Computed values

compound	symmetry	case	method	remark	result	observed
m-hafnium oxide	-	at 2 GPa	LDA	-	theoretical bandgap energy 4.09 eV	HfO2 (P21/c) at ambient pressure: band gap 5.9 eV
BaYPd2P2	P-3m1	-	vdW-DF3-opt2	-	volume per atom 21.3 A^3/atom	-
Au1 Ti1 Zr2	P4/mmm, tetragonal	+0.8% equibiaxial strain in (100)	r2SCAN-L	-	D(E) averaged from about 0.2 eV below to about 0.2 eV above EF 0.920 states/eV per atom; E_strain 1.180 meV per atom; half-trace of the in-plane stress tensor (compression negative) 1.440 GPa	-
H1 N1 Ti1	F4̄3m, cubic	-	PBEsol	without LO-TO splitting	highest phonon wavenumber at q = 0 (without LO–TO splitting) 1098 cm⁻¹	-
ordered Mg₀.₂₅Hg₀.₇₅Te	P3m1, trigonal	-	B3PW91	-	theoretical smallest valence-to-conduction band gap at the same k-point 0.706 eV	-
Ge1 P1 V1	I4mm, tetragonal	-	N12	-	min. optical phonon freq. at Γ (imag. as negative) 192.5 cm⁻¹	-
WZ aluminum arsenide	-	+1.2% uniaxial strain parallel to [0001]	GFN1-xTB (tight binding)	-	E_strain 1.123 meV per atom; σ (uniaxial, tension positive) 1.379 GPa	-
A15 Nb₃Te	-	-	PBEsol+DMFT	-	maximum long-time d-shell magnetic moment in the paramagnetic phase 0.090 μB; max. instantaneous d moment 1.731 μB; mass enhancement m*/m 1.098	-
Ag1 Cd1	P4/nmm, tetragonal	-	PBEsol	-	enthalpy of formation -0.04 eV per atom	Ag1 Cd1 (Pm-3m): formation enthalpy -10.9 kJ/mol (298 K)
Nb2 Pt1 Ti1	Ama2, orthorhombic	-	PBEsol	-	enthalpy of formation -0.55 eV per atom	-
As1 Li1 Na2	P6₃/mmc, hexagonal	-	vdW-DF3-opt1	-	volume per atom 21.1 A^3/atom	-
MgCdSe2	P-4m2	-	BLYP	-	theoretical bandgap energy 1.26 eV	-
thionyl chloride	P2₁/m, monoclinic	-	rVV10	-	K0 11 GPa	-
NaAg2InCl6	R3	-1.5% biaxial strain in the (0001) plane	PBEsol	-	volume per atom 23.4 A^3/atom	-
In1 Lu2 O1 Sc1	P4/mmm, tetragonal	-	MACE-MPA-0 (machine-learned potential)	-	K0 84 GPa	-
ordered Ba₂Zn₀.₅Cd₀.₅	Cmmm, orthorhombic	-1.5% equibiaxial strain in (001)	HSE06	-	D(E) averaged from about 0.2 eV below to about 0.2 eV above EF 0.869 states/eV per atom; E_strain 2.056 meV per atom; half-trace of the in-plane stress tensor (compression negative) -0.488 GPa	-
Hg1 Pb4 Se3 Te2	R3m, rhombohedral	-	HSE06	-	volumetric mass density 8.327 g cm⁻³; mean nearest-neighbour distance 3.006 Å; unit cell dimension a 4.406 Å; c 54.14 Å; average Hg-site bond length (6 nearest neighbors) 2.967 Å	-
ordered TiPtAgIn₀.₅Al₀.₅	P4̄m2, tetragonal	-	HSE06	-	enthalpy of formation -0.58 eV per atom	-
In2 Li1 P1 S2	I4̄m2, tetragonal	-	PET-OMat-S (machine-learned potential)	without LO-TO splitting	highest phonon wavenumber at q = 0 (without LO–TO splitting) 354 cm⁻¹	-
Ge1 Hf1 O8 Ti2	Cmm2, orthorhombic	-	r²SCAN	-	min. optical phonon freq. at Γ (imag. as negative) -103.9 cm⁻¹; direction-averaged optical dielectric constant 5.581; directionally averaged long-wavelength refractive index 2.362	-
CaIn2Ga2	P-3m1	-	PET-OMAD-S (machine-learned potential)	without LO-TO splitting	highest phonon wavenumber at q = 0 (without LO–TO splitting) 192 cm⁻¹	-
Ge1 Ir1 Ru1 Si1	P4mm, tetragonal	-	PBEsol	-	volume per atom 13.4 A^3/atom	-
Mo1 Zr1	P4/nmm, tetragonal	-	HSE03	doubtful	average vF 4.098 10⁵ m/s	-
Co3 Fe1 Pt2	P2/m, monoclinic	-	mTASK	-	magnetic moment per atom 1.66 μB/atom	-
Na3 S2 Se2 Ta1	Fmm2, orthorhombic	-	r²SCAN	-	conduction-band effective mass 1.54 m₀	-
strontium zirconate	R3̄c, rhombohedral	-	PBEsol	-	enthalpy of formation -3.41 eV per atom	SrZrO3 (Pnma): formation enthalpy -1767.3 kJ/mol (298 K)
ordered Cd₀.₅Hg₀.₅Se₀.₂₅S₀.₇₅	C2, monoclinic	-	PBEsol	-	K0 58 GPa	-
Mo2 Nb1 Pt1	P4₂/mmc, tetragonal	-	MACE-MPA-0 (machine-learned potential)	-	K0 228 GPa	-
MgO2	Pa-3	-1.5% biaxial strain in the (001) plane	LAK	-	volume per atom 9.2 A^3/atom	-
La1 N6 Sc5	P3̄m1, trigonal	-	PET-MAD-S 1.6 (machine-learned potential)	-	enthalpy of formation -2.04 eV per atom	-
ordered Ba₀.₂₅Sr₀.₅Ca₀.₂₅Se	P2/m, monoclinic	-1% uniaxial strain parallel to [100]	HSE06	-	theoretical smallest valence-to-conduction band gap at the same k-point 2.919 eV; E_strain 0.597 meV per atom; σ (uniaxial, tension positive) -0.611 GPa	-
CaZn2P2	P-3m1	-1.5% biaxial strain in the (0001) plane	PBEsol	-	E_strain 5.236 meV per atom; half-trace of the in-plane stress tensor (compression negative) -2.945 GPa	-